Calculated properties

DFT-HSE06 gives TiNb4 (C2/m) (-0.8% strain applied along the [100] axis) an atomic volume of 17.6 A^3/atom. DFT-r2SCAN predicts that Pb3ZrTi2O9 (Pm) has an atomic volume of 13.4 A^3/atom. MACE-MPA-0 (machine-learned potential) gives Ir3WO8 (Immm) an atomic volume of 11.4 A^3/atom. MS0 predicts that ordered Mg0.25Hg0.75Se0.75Te0.25 (P3m1) ((11-20) biaxial strain, ε = -3%) has an atomic volume of 29.0 A^3/atom. DFT-HSE06 predicts that sodium cyanide (Cc) (under 0.5 GPa) has an atomic volume of 16.3 A^3/atom. DFT-r2SCAN gives PbGe10C3 (Imm2) an atomic volume of 19.7 A^3/atom. PET-OMat-S (machine-learned potential) predicts that Cu2SnBi (P-3m1) (P-3m1-ordered, unlike-pair fraction 50%) has an atomic volume of 20.6 A^3/atom. rev-vdW-DF2 gives 6R-tantalum(IV) selenide (R3m) an atomic volume of 21.7 A^3/atom. When TaSe2 (P63/mmc) is measured, the volume is 21.67 Å³/atom (diffraction). PET-OMAD-S+D3(BJ) (machine-learned potential) gives O1-nickel(IV) oxide (+3% strain applied along the [0001] axis) an atomic volume of 10.0 A^3/atom. HSE03 gives CaLaRu4Ge4 (P4/mmm) an atomic volume of 18.4 A^3/atom. PET-OMAD-S (machine-learned potential) predicts that TaRu2Al5 (I4/mmm) (at 6 GPa) has an atomic volume of 14.2 A^3/atom. rigid-ion Morse (force field) predicts that Ruddlesden-Popper distrontium titanate ((001) biaxial strain, ε = +0.5%) has an atomic volume of 13.9 A^3/atom. In experiments on unstrained Sr2TiO4 (I4/mmm), the volume is 13.58 Å³/atom (diffraction). SevenNet-0+D3(BJ) (machine-learned potential) predicts that Ba4Mg4AsP3O2 (Amm2) ((010) biaxial strain, ε = -4.5%) has an atomic volume of 21.1 A^3/atom. SevenNet-l3i5 (machine-learned potential) gives Cr2AsTe6 (P-31m) (remark: doubtful: it relaxed to a cell whose proportions differ from the given one's by over 8%) an atomic volume of 28.1 A^3/atom. r2SCAN-L gives Ba2TlSbO6 (P4/mmm) an atomic volume of 15.3 A^3/atom. DFT-PBEsol predicts that BaFeCoP2 (C2) has an atomic volume of 17.1 A^3/atom. DFT (LDA) gives Zr3W2 (I4/mmm) an atomic volume of 18.6 A^3/atom. DFT-PBEsol predicts that L11 PtCu (R-3m) has an atomic volume of 13.4 A^3/atom. DFT-PBEsol gives LuLiSSe (C2/m) an atomic volume of 22.2 A^3/atom. DFT-PBEsol predicts that BaPbRuGe2 (I4mm) has an atomic volume of 23.2 A^3/atom. DFT-PBEsol predicts that BaNb2O6 (Pmma) (+2.4% biaxial strain in the (001) plane) has an atomic volume of 14.4 A^3/atom. As measured, unstrained BaNb2O6 (P21/c) has a volume of 13.86 Å³/atom (diffraction). HSE06+D3 gives C6H4N2O4 (P21/c) an atomic volume of 10.4 A^3/atom. In experiments on it, the volume is 10.42 Å³/atom (diffraction). DFT (LDA) predicts that AlBNP (C2/m) has an atomic volume of 12.4 A^3/atom. r2SCAN+rVV10 predicts that MoSn2S4Se2 (C2/m) (-2% biaxial strain in the (001) plane) has an atomic volume of 22.5 A^3/atom.